LiIn (R3̄m, No. 166) by r2SCAN => density ρ 4.746 g/cm^3, mean nearest-neighbor separation 3.033 angstrom, unit cell dimension a 3.196 angstrom, c 14.44 angstrom, shortest In–X distance (X any atom) 3.033 angstrom; vs lab value: LiIn (Fd-3m): density 5.158 g/cm³ (single crystal, 293 K)
BaSrSnZrO₆ (Pmmm, No. 47) by SevenNet-0 (machine-learned potential) => lowest zone-centre optic mode frequency (negative when imaginary) -76.84 cm⁻¹
CoNi₃Al₄ (Im3̄m, No. 229), +1% biaxial strain in the (001) plane by AM05 => DOS within ~0.2 eV of EF 0.600 states/eV per atom, spin polarization P close to the Fermi level -15.44 %, maximum spin magnetic moment on a single atom 0.430 μB
TaW₂ (Fmmm, No. 69), +0.75% biaxial strain in the (001) plane by PBE => lowest zone-centre optic mode frequency (negative when imaginary) 117.9 cm⁻¹
In2GaAl2P5 (R3m) by PBEsol => average volume per atom 22.3 Å³/atom
Bi3AsSe3 (R3m) by LDA => average volume per atom 29.3 Å³/atom
Ru₂ZrTiN₄ (Cmmm, No. 65), at 2 GPa by PBEsol => computed band gap Eg 0.00 eV
AgCrMn3O8 (C2/m) by HSE06 => computed band gap Eg 2.12 eV
vacancy-ordered double perovskite cesium hexachlorostannate (Fm3̄m, No. 225), +2.4% biaxial strain in the (001) plane by r2SCAN => computed smallest valence-to-conduction band gap at the same k-point 3.187 eV; vs lab value: unstrained Cs2SnCl6 (vacancy-ordered double perovskite, Fm-3m): band gap 3.9 eV
HGaO₂ (Pa3̄, No. 205) by LDA (remark: doubtful: it includes the strain energy of another functional's geometry) => formation energy from the elements -1.81 eV per atom; vs lab value: HGaO2 (Pnma): formation enthalpy -705.1 kJ/mol (powder, from solubility measurements and heat-capacity entropy)
VSnSe₄ (P3̄m1, No. 164), +0.75% uniaxial strain along [11-20] by LDA => DOS within ~0.2 eV of EF 0.460 states/eV per atom, spin polarization P close to the Fermi level 68.38 %, maximum spin magnetic moment on a single atom 1.559 μB
Sr₂ZrSnO₆ (Pmm2, No. 25) by LDA => computed smallest valence-to-conduction band gap at the same k-point 3.000 eV